We ran RPBE on fluorite-type SiO2 [Fm-3m] and found that its calculated Eg (direct) is 2.214 eV. Experimentally, SiO2 (P42/mnm) has an optical gap of 8.75 eV (single crystal, 290 K, optical absorption threshold).

When Ga5N2As3 [C2] (-2% biaxial strain in the (100) plane) is calculated with GGA-PBEsol, the calculated Eg (direct) is 0.429 eV.

When Be5ZnO6 [Cm] is calculated with HSE06@PBE, the calculated Eg (direct) is 6.000 eV.

We ran HSE06@PBE on InGaN2 (indium gallium nitride) [P-4m2, No. 115] (biaxially strained by -0.5% in the (001) plane) and found that its calculated Eg (direct) is 1.358 eV. When In0.5Ga0.5N (alloy, wurtzite, P63mc) is measured, the band gap is 1.75 eV (film, 295 K, optical absorption).